DFT results

Measurements on Fe3Ga (Pm-3m) find a volume of 12.45 Å³/atom (diffraction). When D019 Fe3Ga (parallel spins) is calculated with PBEsol, the V/N is 11.5 Å^3/atom.
When SnPdTe3Se [P3m1] (+0.75% biaxial strain in the (0001) plane) is calculated with PBEsol, the V/N is 25.6 Å^3/atom.
When Cu2ZnO4 [Fd-3m, cubic] is calculated with PBEsol (remark: doubtful: the run may have ended in a false, metastable or unconverged electronic or spin state), the V/N is 10.1 Å^3/atom.
We ran HSE06 on YGe2 [I41/amd, tetragonal] ((001) biaxial strain, ε = -1%) and found that its V/N is 21.4 Å^3/atom.
We ran PBEsol on MoAg [Pm-3m, cubic] and found that its V/N is 16.0 Å^3/atom.
When ZrAgGe [I4/mmm] is calculated with r2SCAN, the V/N is 18.5 Å^3/atom.
We ran PBEsol on PbSiGe2 [Pmm2] and found that its V/N is 26.1 Å^3/atom.
Experiment gives unstrained Rb2Cu2TiS4 (P42/mcm) a volume of 22.95 Å³/atom (153 K, diffraction). When Rb2Cu2TiS4 [P42/mcm] (-0.5% biaxial strain in the (001) plane) is calculated with r2SCAN, the V/N is 22.9 Å^3/atom.
We ran r2SCAN on NiAg8In5 [Amm2, orthorhombic] and found that its V/N is 18.6 Å^3/atom.
When MgCd3Ga5 [Fmm2, orthorhombic] is calculated with PET-OMat-S (machine-learned potential), the V/N is 20.6 Å^3/atom.
When Nb3AlN2 [P63/mmc, hexagonal] is calculated with SevenNet-0 (machine-learned potential), the V/N is 13.3 Å^3/atom.
We ran optB88-vdW on NaCaIrH6 [I-4m2, tetragonal] and found that its V/N is 10.3 Å^3/atom.
When C (R-3m) at ambient pressure is measured, the volume is 8.74 Å³/atom (diffraction). When rhombohedral graphite (C) (at 2 GPa) is calculated with rev-vdW-DF2, the V/N is 8.4 Å^3/atom.
When Ba2UP2O10 (C2/m) is measured, the volume is 15.35 Å³/atom (293 K, diffraction). When Ba2UP2O10 [C2/m, monoclinic] is calculated with HSE06, the V/N is 15.9 Å^3/atom.
As measured, ZnS (R3m) has a volume of 19.85 Å³/atom (15-layer polytype, diffraction). When 15R-ZnS [R3m, rhombohedral] is calculated with PET-OMat-S+D3(BJ) (machine-learned potential), the V/N is 19.5 Å^3/atom.
We ran MACE-MPA-0 (machine-learned potential) on MgIn2 [I4/mmm] (+3% uniaxial strain along [110]) and found that its V/N is 24.9 Å^3/atom.